First-principles data

Al2InP3 [Cmc2_1, orthorhombic], -2.25% isotropic strain within the (001) plane / GLLB-SC (remark: doubtful: the k-points may have missed a band edge, or a crossing of bands) / effective mass of electrons: 0.40 m0
Ga4AlN5 [I-4m2], +1.5% biaxial strain in the (100) plane / HSE / computed E_g: 2.94 eV; vs experiment: Al0.2Ga0.8N (alloy, wurtzite, P63mc): band gap = 3.88 eV (film, 295 K, optical transmission)
osbornite (TiN), -0.75% isotropic strain within the (001) plane / GGA-PBEsol / lowest optical-branch frequency at the BZ center (negative for an imaginary mode): 526.4 1/cm
Zn2SeTe [P3m1, trigonal], ε_[0001] = -1.2%, uniaxial / PBE+D3(BJ) / hole conductivity effective mass (directional harmonic mean): 0.278 m0
CdPbS2O6 [Pm, monoclinic], ε_[001] = +3%, uniaxial / HSE06@PBE / computed lowest direct band-gap energy E_dir: 4.663 eV
AlCo2Cr [Fm-3m, cubic], +1% isotropic strain within the (111) plane / MACE-MPA-0 (machine-learned potential) / strain energy: 2.661 meV per atom / mean biaxial stress (tension positive): 3.609 GPa
ZrHfCN [R3m, rhombohedral], -2.4% isotropic strain within the (10-10) plane / CHGNet 0.3.0 (machine-learned potential) / strain energy: 14.48 meV per atom / mean biaxial stress (tension positive): -7.866 GPa
Nb2SSe2Te [P3m1, trigonal], +0.5% isotropic strain within the (0001) plane / optB88-vdW / cell volume per atom: 23.7 A^3/atom